DFT results

Q: What does PBE give for monoclinic ZrO₂ (space group P2₁/c, no. 14) (-1.5% biaxial strain parallel to (001))?
A: The cell volume per atom is 11.8 Å3/atom.
Experimentally, unstrained ZrO2 (P21/c) has a volume of 11.70 Å³/atom (diffraction).

Task: estimate the PBE result for CaGa4O7 (space group C2/c) (-2% uniaxial strain along [001]).
Answer: calculated band gap 2.44 eV

Q: What does PET-OMAD-S (machine-learned potential) give for SnSi₁₃ (space group R3, no. 146) (lattice fixed to that of GeSi₁₃)?
A: The K_0 is 95 GPa.

Q: What does PBEsol give for B20 MnGe?
A: The spin polarization ratio near the Fermi energy is 1.97 % and the maximum spin magnetic moment on a single atom is 2.005 Bohr magnetons.
In the lab, it shows an ordered moment of 1.81 μB (for Mn, in a model of a helix of constant moment, at 1.8 K, by neutron diffraction, on a powder).

Task: estimate the PBEsol result for ordered Ga₀.₅In₀.₅N (space group R-3m, no. 166) (remark: doubtful).
Answer: hole conductivity effective mass (directional harmonic mean) 0.597 m_0

Q: What does PET-OMat-S (machine-learned potential) give for MnFe4 (space group I4/mmm)?
A: The enthalpy of formation is 0.07 eV per atom.

Q: What does r²SCAN+D3(BJ) give for TaW₃S₈ (space group Pmm2, no. 25) (+2% biaxial strain parallel to (010))?
A: The cell volume per atom is 18.9 Å3/atom.

Task: estimate the r²SCAN result for V₃Sb₂ (space group R-3m, no. 166) (+2% biaxial strain parallel to (0001)).
Answer: calculated band gap 0.00 eV
Measurements on unstrained V3Sb2 (R-3m) find a band gap of 0 eV (a metal, no gap).

Q: What does PET-MAD-S 1.6 (machine-learned potential) give for CuAu-I ordered In₀.₅Ga₀.₅As (+1.5% biaxial strain parallel to (001))?
A: The strain energy E_s is 2.963 meV per atom and the average in-plane stress (σ_xx + σ_yy)/2 (tensile > 0) is 1.223 GPa.

Q: What does PBE give for TaN (space group P6₃/mmc, no. 194)?
A: The cell volume per atom is 10.8 Å3/atom.
Experiment gives TaN (P63/mmc) a volume of 9.89 Å³/atom (diffraction).

Q: What does rVV10 give for Mo₂ZrVSe₈ (space group P-3m1, no. 164)?
A: The mass density is 6.038 g cm⁻³, the average nearest-neighbor distance ⟨d_NN⟩ is 2.607 Å, the unit-cell parameter a is 3.526 Å, the c lattice constant is 24.66 Å and the mean bond length between the Mo site and its 6 nearest neighbours is 2.606 Å.

Task: estimate the PBEsol result for KLaHfNbO₆ (space group F-43m, no. 216) (at a pressure of 1.5 GPa).
Answer: cell volume per atom 13.2 Å3/atom

Task: estimate the PBE result for HfZr3S8 (space group P-4m2).
Answer: mass density 4.732 g cm⁻³, average nearest-neighbor distance ⟨d_NN⟩ 2.548 Å, unit-cell parameter a 4.406 Å, c lattice constant 12.81 Å and mean bond length between the S site and its 2 nearest neighbours 2.548 Å

Q: What does MACE-MPA-0 (machine-learned potential) give for MgCdZnO₃ (space group Cm, no. 8) (+1.5% biaxial strain parallel to (001))?
A: The strain energy E_s is 2.353 meV per atom and the average in-plane stress (σ_xx + σ_yy)/2 (tensile > 0) is 1.815 GPa.

Task: estimate the PET-OMat-S+D3(BJ) (machine-learned potential) result for BiSbNb₂Cl₁₆ (space group C2, no. 5).
Answer: cell volume per atom 28.9 Å3/atom

Q: What does r²SCAN give for NiCu₅ (space group C2/m, no. 12) (+2% biaxial strain parallel to (001))?
A: The longest Ni–neighbour distance in the first coordination sphere is 2.567 Å and the relative change in the (001) interplanar spacing is -1.391 %.